At the MACE-MPA-0 (machine-learned potential) level, NbV3O8 (P2/m) (+3.6% shear strain between [100] and [010]) shows a total energy per atom referenced to zero strain of 3.512 meV atom⁻¹ and a σ_shear of 2.832 GPa.

At the PET-MAD-S 1.6 (machine-learned potential) level, NbSi3C4 (P3m1) shows a lowest optical-branch frequency at the BZ center (negative for an imaginary mode) of 118.8 cm⁻¹.

Experiment gives WC (P-6m2) a volume of 10.32 Å³/atom (diffraction). At the RPBE level, zinc-blende tungsten monocarbide shows an atomic volume of 13.2 Å3/atom.

According to PBEsol, RuPt (P-6m2) (at 8 GPa) has a DOS within ~0.2 eV of EF of 1.307 states/eV per atom and a ⟨vF⟩ of 3.777 10⁵ m/s.